First-principles data

Calculations on rhombohedral C3Ga2Mn5 (space group R-3m, #166) with DFT-PBEsol yield a volume of 10.2 Å³/atom.
Calculations on TiRhP (space group Pnma) with DFT (r2SCAN) yield a volume of 13.7 Å³/atom.
With DFT (r2SCAN), we obtain for rhombohedral CNTiW (space group R3m, #160) a volume of 10.1 Å³/atom.
Calculations on orthorhombic Au3PdSr4 (space group Pmm2, #25) (-0.75% uniaxial strain along [001]) with MACE-MPA-0 (machine-learned potential) yield a volume of 29.7 Å³/atom.
Calculations on MgCd7Te8 (space group I-42m) with DFT (r2SCAN) yield a volume of 35.1 Å³/atom.
With r2SCAN+rVV10, we obtain for rhombohedral chromium(IV) oxide (space group R3m, #160) a volume of 9.5 Å³/atom. Measurements on CrO2 (P42/mnm) find a volume of 9.50 Å³/atom (diffraction).
With GAM, we obtain for monoclinic As3GaIn4Sb2 (space group Cm, #8) (-0.5% biaxial strain in the (100) plane) a volume of 32.3 Å³/atom.
With DFT (LDA), we obtain for 4H-SiC (space group P63mc) a volume of 10.2 Å³/atom. Experiment gives SiC (R3m) a volume of 10.33 Å³/atom (diffraction).
With DFT-PBEsol, we obtain for orthorhombic Ag5Co6Ta (space group Cmmm, #65) a volume of 13.5 Å³/atom.
Calculations on tetragonal NbW7 (space group P4/mmm, #123) (at 4 GPa) with r2SCAN+SOC yield a volume of 15.9 Å³/atom.
With DFT (r2SCAN), we obtain for tetragonal AgAlSc4Se8 (space group P-42m, #111) (+1.2% uniaxial strain along [100]) a volume of 29.0 Å³/atom.
Calculations on C6Br6 (space group P21/c) with CHGNet 0.3.0+D3(BJ) (machine-learned potential) (remark: doubtful: it relaxed to a cell whose proportions differ from the given one's by over 8%) yield a volume of 20.4 Å³/atom.
With DFT (r2SCAN), we obtain for cubic AgF6Fr2 (space group Fm-3m, #225) a volume of 21.6 Å³/atom.
With PET-OMat-S (machine-learned potential), we obtain for tetragonal AuH6LiRb2 (space group I4/mmm, #139) (+0.5% uniaxial strain along [100]) a volume of 16.7 Å³/atom.
Calculations on orthorhombic PbSe2Sn3Te2 (space group Fmm2, #42) with DFT-PBEsol yield a volume of 29.8 Å³/atom.
Calculations on orthorhombic N2NbTa (space group Imm2, #44) with DFT-PBEsol yield a volume of 10.7 Å³/atom.
Calculations on orthorhombic Pd5Si (space group Cmmm, #65) with PET-MAD-S 1.6 (machine-learned potential) yield a volume of 14.8 Å³/atom.
Calculations on triclinic GeO8Pb5 (space group P-1, #2) with rev-vdW-DF2 yield a volume of 16.3 Å³/atom.
Calculations on Ta3Nb3Pt2 (space group Pmm2) with DFT-PBEsol yield a volume of 16.9 Å³/atom.
With rVV10, we obtain for C14H24Pb2 (space group C2/m) a volume of 10.9 Å³/atom.
Calculations on SrLaN (space group P4/nmm) with DFT-PBEsol yield a volume of 29.0 Å³/atom.
Calculations on monoclinic AlGaIn4P6 (space group Cm, #8) with PET-MAD-S 1.6 (machine-learned potential) yield a volume of 23.8 Å³/atom.
Calculations on orthorhombic vanadia (space group Pbam, #55) with PET-OMAD-S (machine-learned potential) yield a volume of 14.0 Å³/atom. As measured, V2O5 (Pmmn) has a volume of 12.65 Å³/atom (diffraction).
Calculations on orthorhombic CaPb2Se4Sr (space group Imma, #74) with DFT-PBEsol yield a volume of 28.3 Å³/atom.